DFT results

DFT (r2SCAN) run on LaAg12 (No. 139) finished: volume = 19.2 Å³ per atom
DFT (r2SCAN) run on hexagonal lithium borohydride finished: volume = 9.1 Å³ per atom
r2SCAN+rVV10 run on Rb2HfIBr5 (No. 107) finished: volume = 34.6 Å³ per atom
DFT (r2SCAN) run on Fe3Zn10 (Fmm2) finished: volume = 13.6 Å³ per atom
DFT (r2SCAN) run on Nb3VRu2 (No. 65) finished: volume = 15.7 Å³ per atom
r2SCAN+rVV10 run on PuB2O6 (C2) finished: volume = 12.6 Å³ per atom
DFT (r2SCAN) run on ScCoRuGe (No. 216) finished: volume = 13.7 Å³ per atom
DFT (r2SCAN) run on GdYF6 (No. 174) finished: volume = 13.7 Å³ per atom
DFT (r2SCAN) run on La2Ag3Ga4Al (No. 115) finished: volume = 20.9 Å³ per atom
DFT (r2SCAN) run on Sr2Rh4Sb3 (Cmce) finished: volume = 20.7 Å³ per atom
DFT (r2SCAN) run on Ti2InAl (No. 123) finished: volume = 17.5 Å³ per atom
DFT (r2SCAN) run on AgPd2Se4 (No. 227) finished: volume = 22.2 Å³ per atom
r2SCAN+rVV10 run on Cs2U3S8 (No. 12) finished: volume = 33.9 Å³ per atom
DFT (r2SCAN) run on NiRuAl2 (No. 123) finished: volume = 12.5 Å³ per atom
DFT (r2SCAN) run on Ti3TaC2As2 (No. 156) finished: volume = 13.5 Å³ per atom
DFT (r2SCAN) run on CaCuMnSe3 (No. 11) finished: volume = 21.3 Å³ per atom
DFT (r2SCAN) run on YMg2Au4Ga (No. 166) finished: volume = 19.1 Å³ per atom
DFT (r2SCAN) run on Na2MoO2F4 (No. 14) finished: volume = 14.1 Å³ per atom
DFT (r2SCAN) run on NaLa2PaO6 (No. 146) finished: volume = 16.4 Å³ per atom
DFT (r2SCAN) run on Sr10Ca (C2/m) finished: volume = 55.8 Å³ per atom
DFT (r2SCAN) run on CuPdRhS4 (No. 74) finished: volume = 17.2 Å³ per atom
DFT (r2SCAN) run on Y3Sn7 (Cmmm) finished: volume = 26.1 Å³ per atom
DFT (r2SCAN) run on SrIr2GaSn (No. 129) finished: volume = 20.7 Å³ per atom
DFT (r2SCAN) run on NiSbSe (No. 31) finished: volume = 19.6 Å³ per atom [observed: NiSbSe (P213): volume 18.79 Å³/atom (diffraction)]
DFT (r2SCAN) run on CuCrTiS4 (No. 74) finished: volume = 17.5 Å³ per atom
DFT (r2SCAN) run on TiNi6Zn (No. 123) finished: volume = 11.2 Å³ per atom
r2SCAN+rVV10 run on Rb2KAgO (No. 123) finished: volume = 32.1 Å³ per atom
r2SCAN+U+rVV10 run on FeF4 (P21/c) finished: volume = 11.8 Å³ per atom
DFT (r2SCAN) run on NiRh14Ir (No. 38) finished: volume = 13.6 Å³ per atom
r2SCAN+rVV10 run on Rb2Na2ThS4 (C2/m) finished: volume = 27.9 Å³ per atom
DFT (r2SCAN) run on Ba3Sr8Ca (No. 162) finished: volume = 58.0 Å³ per atom
DFT (r2SCAN) run on Ta3Cr3N (No. 227) finished: volume = 13.2 Å³ per atom